SiGe (P3m1) was studied in DFT-PBE, where its harmonic mean of the directional hole effective masses equals 0.121 m0. Within DFT-PBE, NbTaK2O6 (P4/mmm) (+1.8% shear deformation between [001] and [100]) (remark: doubtful) is found to have a harmonic mean of the directional hole effective masses of 1.435 m0. Within PBE+D3(BJ), AgScBr4 (P2/m) (uniaxial strain ∥ [001]: -1.6%) is found to have a harmonic mean of the directional hole effective masses of 1.019 m0, a total energy per atom referenced to zero strain of 0.661 meV atom⁻¹ and a stress along the uniaxial loading direction (positive for tension) of -0.431 GPa. Within DFT (LDA), Al7P2As5 (R3m) (under biaxial strain of +0.5% in the (0001) plane) is found to have a harmonic mean of the directional hole effective masses of 0.252 m0. Sn2LaKO6 (P4/mmm) (uniaxial strain ∥ [001]: +3%) was studied in DFT-PBEsol, where its harmonic mean of the directional hole effective masses equals 1.790 m0, its total energy per atom referenced to zero strain equals 8.373 meV atom⁻¹ and its stress along the uniaxial loading direction (positive for tension) equals 6.603 GPa. ordered GaSe0.75S0.25 (P3m1) (under biaxial strain of -2% in the (0001) plane) was studied in PBE+D3(BJ), where its harmonic mean of the directional hole effective masses equals 0.304 m0, its total energy per atom referenced to zero strain equals 7.681 meV atom⁻¹ and its average in-plane stress (tensile positive) equals -2.525 GPa. In6Ga2Se5S3 (Pm) (-2.4% biaxial strain in the (001) plane, other dimensions held) was studied in DFT (LDA), where its harmonic mean of the directional hole effective masses equals 0.224 m0, its total energy per atom referenced to zero strain equals 10.20 meV atom⁻¹ and its average in-plane stress (tensile positive) equals -2.732 GPa. Within DFT-PBE, ZrAl2SrO6 (Imm2) (+1.6% (001) biaxial strain, out-of-plane dimension fixed) is found to have a harmonic mean of the directional hole effective masses of 1.253 m0, a total energy per atom referenced to zero strain of 5.288 meV atom⁻¹ and an average in-plane stress (tensile positive) of 5.191 GPa. PtZrS4 (P2/m) (uniaxial strain ∥ [010]: -1.5%) was studied in PBE+D3(BJ), where its harmonic mean of the directional hole effective masses equals 0.547 m0, its total energy per atom referenced to zero strain equals 2.149 meV atom⁻¹ and its stress along the uniaxial loading direction (positive for tension) equals -2.284 GPa. Within MS2, Zn5CdS4Se2 (P3m1) (uniaxial strain ∥ [1-100]: +1.6%) is found to have a harmonic mean of the directional hole effective masses of 0.399 m0, a total energy per atom referenced to zero strain of 1.319 meV atom⁻¹ and a stress along the uniaxial loading direction (positive for tension) of 1.264 GPa. pyrophanite (manganese titanate) (R-3) was studied in DFT (LDA), where its harmonic mean of the directional hole effective masses equals 2.549 m0 and its maximum site-projected spin moment equals 4.571 μ_B. In the lab, MnTiO3 (R-3) shows an ordered moment of 4.55 μB (powder, for Mn, 4.2 K, neutron diffraction). aluminum fluoride (R-3c) (using the RhF3 cell parameters) was studied in revPBE (remark: doubtful), where its harmonic mean of the directional hole effective masses equals 2.819 m0.